compound; symmetry; case; functional; remark; result; experiment
Au6In2Ag; C2/m, No. 12; -; DFT (LDA); doubtful: it includes the strain energy of another functional's geometry; energy of formation -0.1 eV per atom; -
Ca2Si3O8; C2/m, No. 12; -1% biaxial strain in the (001) plane; PET-OMat-S (machine-learned potential); -; volume 11 Å³ per atom; -
InAl4AsSb4; I-4, No. 82; at 1 GPa; DFT-r2SCAN; -; bulk modulus 61 GPa; -
H4NiO2Br2; C2/m; -; DFT-HSE06; -; calculated band gap 3.5 eV; -
CO; Pnma, No. 62; at 1 GPa; DD-r²SCANH; -; calculated smallest direct gap 11.08 eV; -
La4PtSeS2; Imma, No. 74; Imma order with 62% unlike pairs; DFT-PBEsol; -; bulk modulus 80 GPa; -
HfGaIr2; Fm-3m, No. 225; -; OFR2; -; "density of states within about 0.2 eV of the Fermi level 1.008 states/eV per atom; mean Fermi velocity 2.671 10⁵ m/s"; -
Ca3Y; P4/mmm, No. 123; -; optB88-vdW; doubtful: it includes the strain energy of another functional's geometry; energy of formation 0.1 eV per atom; -
OsCl4; Cmmm, No. 65; -1% biaxial strain in the (001) plane; PET-OMat-S+D3(BJ) (machine-learned potential); -; "energy relative to the unstrained cell 0.654 meV/atom; mean in-plane stress, positive in tension -0.467 GPa"; -
Nb4V2Mo3; P-3m1, No. 164; +2% biaxial strain in the (0001) plane; OFR2; -; density of states within about 0.2 eV of the Fermi level 1.060 states/eV per atom; -
MgZnSe2; P-6m2, No. 187; +3% uniaxial strain along [0001]; DFT-PBEsol; -; mean transverse strain -0.628 %; -
ZrNb2Ti3Ge2Si; Amm2, No. 38; -1.2% biaxial strain in the (010) plane; vdW-DF-cx; -; density of states within about 0.2 eV of the Fermi level 0.357 states/eV per atom; -
Cs2ScAgH6; Fm-3m, No. 225; -; DD-r²SCANH; -; calculated smallest direct gap 4.208 eV; -
Ti4O5; I4/m, No. 87; -1% biaxial strain in the (100) plane; DFT-PBEsol; -; volume 10 Å³ per atom; -
Co2AlSn2; P-3m1, No. 164; -; DFT-PBEsol; -; volume 16 Å³ per atom; -
MgHf4N5; Immm; on the lattice of MgTi4N5; DFT-r2SCAN; -; "mean distance to the nearest neighbour 2.099 Å; mean distance from the Hf site to its 6 nearest neighbours 2.127 Å"; -
Xe; Im-3m; -; QSGW; -; calculated band gap 10.4 eV; Xe (Fm-3m): band gap = 9.3 eV (6 K, Wannier fit to the exciton series in reflectivity)
Ni3Si4; C2/m, No. 12; +2.4% biaxial strain in the (010) plane; SG4; doubtful: the k-mesh, or the interpolation on it, may be too coarse; density of states within about 0.2 eV of the Fermi level 0.325 states/eV per atom; -
U2Ru3Al; P6_3/mmc, No. 194; -; DFT-r2SCAN; doubtful: the cell is unstable against strain in DFT; "elastic constant C11 282.8 GPa; elastic constant C12 107.7 GPa; elastic constant C13 182.4 GPa; elastic constant C33 306.8 GPa; elastic constant C44 -58.95 GPa"; -
As3N5; C2/c; at 20 GPa; DFT-r2SCAN; -; hole mass (harmonic mean over directions) 0.975 m_e; -
SnSb; R3m, No. 160; -; rVV10; -; volume 36 Å³ per atom; SnSb (Fm-3m): volume = 28.79 Å³/atom (diffraction)
CuAl2S3I; Cm, No. 8; -; mBJ; -; mean electron mass 0.54 electron masses; -
C6I2N4Te2; P21/c; at 6 GPa; HSE06+D3(BJ); -; calculated band gap 0.0 eV; -
CaZrSeO6; P312, No. 149; +0.8% biaxial strain in the (11-20) plane; DFT-r2SCAN; -; volume 13 Å³ per atom; -
BaSnF6; Fm-3m; +0.8% biaxial strain in the (111) plane; DFT-r2SCAN; -; volume 24 Å³ per atom; -
HfZrPtS6; P3m1, No. 156; -; rev-vdW-DF2; -; hole mass (harmonic mean over directions) 1.014 m_e; -
Co2Pt2Ni3; C2/m, No. 12; -; DFT-PBEsol; -; lowest optical phonon at the zone centre (negative if imaginary) 107.2 cm⁻¹; -
Fe4Mn8In3Ga; Pm-3m, No. 221; -; r²SCAN-L; -; net moment 2.0 μB per atom; -
Mn2NiSn3; Cmmm, No. 65; -; BEEF-vdW; -; "density of states within about 0.2 eV of the Fermi level 0.761 states/eV per atom; spin polarisation near the Fermi level -25.88 %; largest spin moment on one atom 2.521 μB"; -
Mg2SnCdSe4; C2/m, No. 12; +0.75% biaxial strain in the (010) plane; DFT-r2SCAN; -; volume 23 Å³ per atom; -
Ag3Ga2BiSe6; C2/m, No. 12; on the lattice of Ag3InGa2Se6; BEEF-vdW; -; calculated band gap 0.0 eV; -
HfFe5; F-43m; +2% biaxial strain in the (001) plane; DFT (LDA); -; "energy relative to the unstrained cell 8.562 meV/atom; mean in-plane stress, positive in tension 5.660 GPa"; -